{"formula": "Bi₂K₄H", "sg": "P4₂/mbc, tetragonal", "xc": "r2SCAN", "remark": "the magnetic order is undecided", "largest atom-resolved magnetic moment [μ_B]": 0.16, "saturation magnetisation μ_0M_s [T]": 0.04, "unsigned degree of spin polarisation at EF [%]": 63, "magnetic energy difference ΔE = E_other − EFM (lowest-energy other order) [meV per magnetic atom]": 1}
{"formula": "Sc₂RbCsO₄", "sg": "Pc, monoclinic", "xc": "r²SCAN+rVV10", "density [g/cm³]": 3.90, "energy relative to competing phases [meV atom⁻¹]": 34, "cohesive energy per atom [eV atom⁻¹]": 5.63}
{"formula": "Cd₂CuTlS₄", "sg": "Pmn2₁, orthorhombic", "case": "neutral missing Cd atom", "xc": "r²SCAN+rVV10", "total magnetic moment change ΔM upon vacancy formation [μ_B]": 0.00}
{"formula": "Ba₆SbO₁₆As₃", "sg": "R3m, rhombohedral", "case": "neutral missing O atom", "xc": "r2SCAN", "total magnetic moment change ΔM upon vacancy formation [μ_B]": 0.00}
{"formula": "GaMoWB₂", "sg": "Pmmn, orthorhombic", "xc": "r2SCAN", "density [g/cm³]": 11.13, "energy relative to competing phases [meV atom⁻¹]": 32, "cohesive energy per atom [eV atom⁻¹]": 6.11, "total density of states (TDOS) at EF [per eV per atom]": 0.21}
{"formula": "LaCo2B2", "sg": "I4/mmm", "case": "(001) surface, no spin", "xc": "r2SCAN", "E_vac − EF [eV]": 1.94}
{"formula": "Sn₃LiNaO₇", "sg": "P1̄, triclinic", "xc": "r²SCAN+rVV10", "density [g/cm³]": 5.26, "energy relative to competing phases [meV atom⁻¹]": 99, "cohesive energy per atom [eV atom⁻¹]": 4.66}
{"formula": "Ni₃Co₆MoTi₂", "sg": "R3m, rhombohedral", "xc": "r2SCAN", "shear modulus G [GPa]": 108, "Young's modulus (Y) [GPa]": 279}
{"formula": "Al₅Cu₂Mn₉(001) surface", "sg": "P4mm, tetragonal", "case": "slab: large", "xc": "the study of adsorption in BEEF-vdW (on RPBE's structures)", "Bayesian error estimate σ for the adsorption energy of hydrogen (BEEF-vdW) [eV]": 0.10, "Bayesian error estimate σ for the adsorption energy of nitrogen (BEEF-vdW) [eV]": 0.28, "spread of the difference between the H* and N* binding energies across the BEEF-vdW ensemble [eV]": 0.25}
{"formula": "WAlO₄", "sg": "P2₁/c, monoclinic", "xc": "r²SCAN+U", "V/N [Å³/atom]": 10.1, "measured": "WAlO4 (C2/m): volume 9.78 Å³/atom (diffraction)"}
{"formula": "NaMg15Hf15MoB64", "sg": "P6/mmm", "xc": "PBEsol", "density [g/cm³]": 6.87, "energy relative to competing phases [meV atom⁻¹]": 45, "total density of states (TDOS) at EF [per eV per atom]": 0.13}
{"formula": "AgNb(001) surface", "sg": "P4/nmm, tetragonal", "xc": "r2SCAN", "surface energy [J/m²]": 1.33}